Computed values

At the r2SCAN meta-GGA level, the sodium bismuth oxide Na5Bi3O10 (C2/m) shows a theoretical density of 5.79 g/cm3, an E_compound − E_competing phases of 58 meV atom⁻¹ and a cohesive energy of the solid of 3.59 eV/atom.
At the r2SCAN+rVV10 level, the gold technetium bromide Au2TcBr6 (I4/m) shows a computed lowest direct bandgap of 0.99 eV.
In experiments on CdSO4 (Pmn21), the volume is 12.12 Å³/atom (diffraction). At the r2SCAN meta-GGA level, CdSO4 (Cmcm) shows a mean atomic volume of 13.2 Å³/atom.
At the r2SCAN meta-GGA level, FeBa2P2F (P-4m2) shows a magnetic moment per atom of 0.00 μ_B/atom.
At the r2SCAN meta-GGA level, BaSrCd(CN)6 (P1) shows a theoretical density of 2.65 g/cm3, an E_compound − E_competing phases of 344 meV atom⁻¹ and a cohesive energy of the solid of 5.46 eV/atom.
At the r2SCAN+rVV10 level, the barium copper oxide BaCu2O3 (Pmma) shows a magnetic moment per atom of 0.00 μ_B/atom.
At the r2SCAN meta-GGA level, La6N5F3 (R-3m) shows a mean atomic volume of 18.0 Å³/atom.
According to r2SCAN meta-GGA, the rhodium mercury boride Rh6Hg2B (P-3m1) has a ΔH_f of -0.01 eV/atom.
According to r2SCAN meta-GGA, the strontium ruthenium germanide SrRu2Ge2 (I4/mmm) has a magnetic moment per atom of 0.00 μ_B/atom.
In experiments on Al (Fm-3m), the cohesive energy is 3.39 eV per atom (sublimation energy). In experiments on Al (cubic, Fm-3m), the density is 2.7 g/cm³ (293 K). According to r2SCAN meta-GGA, Al (Im-3m) has a theoretical density of 2.76 g/cm3, an E_compound − E_competing phases of 114 meV atom⁻¹, a cohesive energy of the solid of 3.48 eV/atom and a D(E_F) of 0.39 per eV per atom.
According to r2SCAN+rVV10, NbO2Br (Ama2) has a theoretical density of 4.91 g/cm3, an E_compound − E_competing phases of -11 meV atom⁻¹ and a cohesive energy of the solid of 5.86 eV/atom.
At the r2SCAN meta-GGA level, Ba4Fe4O11 (Cm) shows a mean atomic volume of 14.0 Å³/atom.
According to r2SCAN+U, LiMnRe3O12 (P1) has a theoretical density of 4.09 g/cm3 and an E_compound − E_competing phases of 21 meV atom⁻¹.
At the r2SCAN meta-GGA level, the titanium molybdenum boride TiMoB4 (P6/mmm) shows a theoretical density of 6.03 g/cm3, an E_compound − E_competing phases of 70 meV atom⁻¹, a cohesive energy of the solid of 6.54 eV/atom and a D(E_F) of 0.37 per eV per atom.
At the r2SCAN meta-GGA level, intermetallic K2ZnSn (Cmcm) shows a magnetic moment per atom of 0.00 μ_B/atom.
At the r2SCAN+U level, the cesium chromium fluoride CsCr2F11 (I222) (remark: the crystal is unstable) shows a decomposition energy per F2 released of 1.15 eV per molecule.
According to DFT (PBE), the lithium palladium arsenide LiPdAs (P6_3/mmc) has a theoretical density of 6.71 g/cm3, an E_compound − E_competing phases of -7 meV atom⁻¹, a cohesive energy of the solid of 3.31 eV/atom and a D(E_F) of 0.38 per eV per atom.
According to r2SCAN+rVV10, the lithium rhodium silicide Li3RhSi (R-3m) has a magnetic moment per atom of 0.00 μ_B/atom.
According to r2SCAN meta-GGA, Ti2Pr2O5S2 (I4/mmm) has a ΔH_f of -3.16 eV/atom.
In the lab, MgIn2S4 (Fd-3m) shows a volume of 21.80 Å³/atom (diffraction). According to r2SCAN meta-GGA, MgIn2S4 (P3m1) has a mean atomic volume of 24.4 Å³/atom.
According to r2SCAN meta-GGA, the vanadium nickel silicide VNi4Si (Pmn2_1) has a max. atomic moment of 0.44 Bohr magnetons, a magnetisation μ_0M of 0.15 T, an absolute spin polarisation at the Fermi level of 27 % and an energy of the lowest non-ferromagnetic order relative to the ferromagnetic state of 5.4 meV per magnetic atom.
According to PET-MAD, in a cluster expansion on structures that the potential relaxed and DFT didn't, LuScPt2In (P42/mnm) (pair: Lu Sc) has an antisite concentration at 1000 K from a cluster expansion fitted to a machine-learned potential of 50 % and an ordering energy ΔE_ord (CE trained on ML potential energies) of -5 meV atom⁻¹.
According to DFT (PBE), V2P (P4/nmm) has a theoretical density of 5.75 g/cm3, an E_compound − E_competing phases of 47 meV atom⁻¹, a cohesive energy of the solid of 5.51 eV/atom and a D(E_F) of 0.92 per eV per atom.
According to r2SCAN meta-GGA, TaRhSi (P-62m) has a theoretical density of 11.85 g/cm3, an E_compound − E_competing phases of 107 meV atom⁻¹, a cohesive energy of the solid of 6.80 eV/atom and a D(E_F) of 0.44 per eV per atom.